Computed values

Task: estimate the DFT-r2SCAN result for the (310) facet of Mg₄TeS₃ [No. 221].
Answer: γ_surf 0.38 J/m2

Q: What does r2SCAN+rVV10 give for BeAu₂SiTe₄ [No. 82]?
A: The volumetric mass density is 7.23 g/cm^3, the energy above the convex hull of competing phases is 83 meV atom⁻¹ and the cohesive energy of the solid is 3.39 eV/atom.

Task: estimate the r2SCAN+rVV10 result for the (101̄0) facet of wurtzite LaN [No. 186].
Answer: γ_surf 0.98 J/m2

Q: What does r2SCAN+U give for Cs₄FeMo₃O₁₂ [No. 9]?
A: The frequency of the lowest-lying optic mode at the zone centre is 18 cm⁻¹.

Q: What does perturbation theory (r2SCAN) give for Ba2SiTe4 [P21/m]?
A: The high-frequency dielectric constant used as input to AMSET is 6.5.

Q: What does r2SCAN+rVV10 give for CdZnSn₂Sb₄ [No. 82]?
A: The volumetric mass density is 5.73 g/cm^3, the energy above the convex hull of competing phases is 4 meV atom⁻¹ and the cohesive energy of the solid is 2.70 eV/atom.

Task: estimate the DFT-r2SCAN result for the (010) facet of Na₃Sr₂SbO₆ [No. 70].
Answer: γ_surf 0.67 J/m2

Q: What does DFT-PBEsol give for Sr3Ni7N4 [Immm] (remark: the magnetic order is undecided)?
A: The magnetization M is 0.09 μ_B/atom.

Q: What does DFT-r2SCAN give for HoRhO₃ [No. 62]?
A: The volume is 11.3 Å^3/atom.

Q: What does DFT-r2SCAN give for Nb₄Co₄Si₇ [No. 139]?
A: The formation energy from the elements is -0.64 eV/atom.

Task: estimate the DFT-r2SCAN result for Ba2Nb5O9 [P4/mmm].
Answer: electrical resistivity of a square nanowire 8 nm wide at room temperature (r2SCAN, with any SOC correction) 39.4 μΩ cm, Drude relaxation time at room temperature 21.7 fs, Ziman resistivity ρe-ph at T = 77 K (r²SCAN plus SOC correction, if any) 1.65 μΩ cm, intraband plasma energy at the r2SCAN level 3.08 eV, r2SCAN phonon-limited temperature coefficient of resistivity α at room temperature with any correction for spin-orbit coupling 0.451 % per K and resistivity anisotropy ρ_max/ρ_min (r2SCAN, with any spin-orbit correction) 6.37

Q: What does r2SCAN+rVV10 give for ZrSe₃ [No. 11] (temperature: 300)?
A: The r2SCAN Boltzmann-transport lattice thermal conductivity κl along the best-conducting direction at room temperature is 7.88 W/m·K, the isotropic average of the lattice thermal conductivity tensor at room temperature without isotopic disorder (phonon Boltzmann equation, r2SCAN meta-GGA) is 4.52 W/m·K, the four-phonon contribution to the total scattering rate of heat-carrying phonons at room temperature (BTE, r2SCAN) is 13.0 %, the phonon MFP at 50% of cumulative κL at room temperature from the Boltzmann transport equation with r2SCAN is 34.1 nm, the κL along a at room temperature (BTE, r2SCAN) is 4.51 W/m·K and the BTE-calculated b-direction phonon thermal conductivity κph at room temperature in r2SCAN is 7.88 W/m·K.
Experimentally, it has a thermal conductivity of 5.4 W/(m K) (polycrystal, 82% dense, 300 K, PPMS).

Task: estimate the DFT-r2SCAN result for Ba₆O₅ [No. 12] (remark: the magnetic order is undecided).
Answer: magnetization M 0.09 μ_B/atom

Q: What does HSE06 with spin-orbit coupling where it matters, over all directions give for InAsS₄ [No. 82]?
A: The effective mass of electrons is 0.83 m₀.

Q: What does Boltzmann equation in the hybrid HSE06 give for Cu₂BeGeTe₄ [No. 82]?
A: The relative coherence contribution to the lattice thermal conductivity at room temperature (BTE, HSE06) is 0.69 %, the HSE06 anisotropy ratio (max/min) of the lattice thermal conductivity at room temperature is 1.01, the phonon thermal conductivity κph at room temperature in the direction of poorest heat conduction, calculated with HSE06 is 9.81 W/m·K, the mean fractional phonon linewidth ⟨Γ/ω⟩ at room temperature from HSE06 is 1.1 % and the HSE06-BTE ⟨κl⟩ at room temperature is 9.84 W/m·K.

Task: estimate the DFT-HSE06 result for ilmenite-type ZnTiO₃ [No. 148].
Answer: formation energy from the elements -2.53 eV/atom
Experimentally, it has a formation enthalpy of -309.1 kcal/mol, or -2.681 eV/atom (298 K).

Task: estimate the r2SCAN's bands fitted to HSE06's (with spin-orbit coupling) result for In₄AsP₃ [No. 38].
Answer: Eg used (HSE06+SOC) 0.99 eV

Task: estimate the DFT-r2SCAN result for Hf2O(PO4)2 [Cmce].
Answer: formation energy from the elements -3.12 eV/atom

Task: estimate the DFT-r2SCAN result for the (110) facet of inverse trirutile Cr₂TeO₆.
Answer: IP 6.65 eV

Task: estimate the HSE06, on the structure from r2SCAN+U, of the electrons alone, at long wavelengths result for Ba₂NiWO₆ [No. 225].
Answer: optical birefringence 0.000 and refractive index 2.127

Task: estimate the r2SCAN+rVV10 result for Bi₄InTe₇ [No. 164].
Answer: transport spin polarisation Pt (negative for minority spin) 0.00 %, vF (rms) 2.14 10⁵ m/s, minimum plasma energy ħω_p over all directions 0.76 eV, resistivity–mean free path product 91.6 10⁻¹⁶ Ω m², minimum ρλ over the transport axes 74.8 10⁻¹⁶ Ω m² and ρλ along the worst axis 166.4 10⁻¹⁶ Ω m²

Q: What does DFT-r2SCAN give for Ag₂Ga₂SeS₃ [No. 5]?
A: The elastic shear modulus is 19 GPa and the E is 52 GPa.

Task: estimate the DFT-r2SCAN result for the (110) facet of NaLiMgCl₄ [No. 74].
Answer: γ_surf 0.21 J/m2

Q: What does strained cells' levels (r2SCAN, without spin-orbit coupling) give for Sr₂CaBN₃ [No. 123]?
A: The deformation potential E_def of the valence band is 2.9 eV.